Computed values

compound  space group  method  result  experiment
Tl5Te3  I4/mcm  r2SCAN+rVV10  formation energy from the elements -0.3 eV per atom  formation enthalpy = -215 kJ/mol (experimental value quoted from earlier work)
KIn2GaBr4  P2/m  r2SCAN+rVV10 shifted to the HSE06 gap  n at 589 nm along the indicatrix axis 31° from the crystallographic c axis 2.42; refractive index at 589 nm in a direction 50° from the a axis 2.45; refractive index nb at 589 nm 2.48  -
yttrium diselenide (YSe2)  P21/c  HSE06 hybrid DFT  theoretical minimum direct band gap 1.61 eV; theoretical Eg (with SOC) 0.53 eV  -
Ti2CoB2  Cmmm  r2SCAN meta-GGA  ρλ along the worst axis 26.4 ×10⁻¹⁶ Ω m²; charge-current spin polarization Pj 41 %  -